I3S3SbY2 (space group P2_1/m, #11) by r2SCAN+D4 -> mean atomic volume 34.6 Å³/atom
LuPd2Th (space group Pmc2_1, #26) by r2SCAN -> calculated bandgap 0.00 eV
OsAsTe (space group F-43m) by HSE06 -> calculated bandgap 0.52 eV
Mn5S6 (space group C2/m, #12) by r2SCAN -> mean atomic volume 18.1 Å³/atom
YF3 (space group P-3m1) by HSE06 -> mean atomic volume 14.7 Å³/atom; vs measured: YF3 (Pnma): volume 11.96 Å³/atom (diffraction)
F5TeTl (space group Pm, #6) by PBEsol -> total magnetic moment per atom 0.00 Bohr magnetons per atom
Po2TeY2 (space group R-3m, #166) by HSE06+D3 -> total magnetic moment per atom 0.00 Bohr magnetons per atom
cryolite-type sodium hexafluoroscandate by HSE06 -> calculated direct gap E_g^dir 9.33 eV
Tm4Rh7Sn6 (space group Im-3m) by PBE (remark: 4f levels left out) -> calculated bandgap 0.00 eV
Rb2CrI2Cl2 (space group Cmce) by r2SCAN+rVV10 fit to orders, Monte Carlo -> T_C from J_ij fitted to energies of spin configurations 157 K
CaF3Li (space group Pnma, #62), no spin by PBE -> mean atomic volume 13.2 Å³/atom
barite-type calcium sulphate by r2SCAN -> mean atomic volume 11.8 Å³/atom; vs measured: CaSO4 (Cmcm): volume 12.73 Å³/atom (diffraction)
Cl4Cu2Zn (space group Pmn2_1, #31) by HSE06 -> calculated bandgap 3.20 eV
cubic potassium hexachlorotellurate by r2SCAN+rVV10 -> ΔE_f -1.51 eV per atom
B3O6Sc (space group P6_3/m, #176) by DD-r2SCANH -> calculated bandgap 8.51 eV
FeI4Li (space group P-42c, #112) by PBEsol, on the structure from r2SCAN+U, of the electrons alone, at long wavelengths -> n (PBEsol) 2.242, birefringence Δn calculated with PBEsol 0.161
H11Mg2Sc6 (space group P3m1, #156) by r2SCAN -> density 2.61 g/cc, E_hull (compound itself excluded from the hull) 24 meV per atom, atomisation energy per atom 3.43 eV per atom, Fermi-level density of states 0.28 per eV per atom
Li4O12Pt5 (space group C2/c, #15) by r2SCAN -> mean atomic volume 11.2 Å³/atom
PPaS (space group P4/nmm, #129) by r2SCAN+rVV10 -> density 8.43 g/cc, E_hull (compound itself excluded from the hull) 27 meV per atom, atomisation energy per atom 6.02 eV per atom, Fermi-level density of states 1.05 per eV per atom
hexagonal GST-225 (space group P-3m1, #164) by HSE06 -> calculated bandgap 0.61 eV; vs measured: optical gap 0.5 eV (hexagonal)
Pd2Te3Tl (space group R-3m, #166) by r2SCAN -> ΔE_f -0.40 eV per atom
B4LiRh4Y (space group F222, #22) by r2SCAN -> ΔE_f -0.61 eV per atom
FeKLaO4 (space group P4/nmm, #129) by r2SCAN+U -> total magnetic moment per atom 0.00 Bohr magnetons per atom
CrO5SiTi (space group C2, #5) by r2SCAN+U -> total magnetic moment per atom 0.00 Bohr magnetons per atom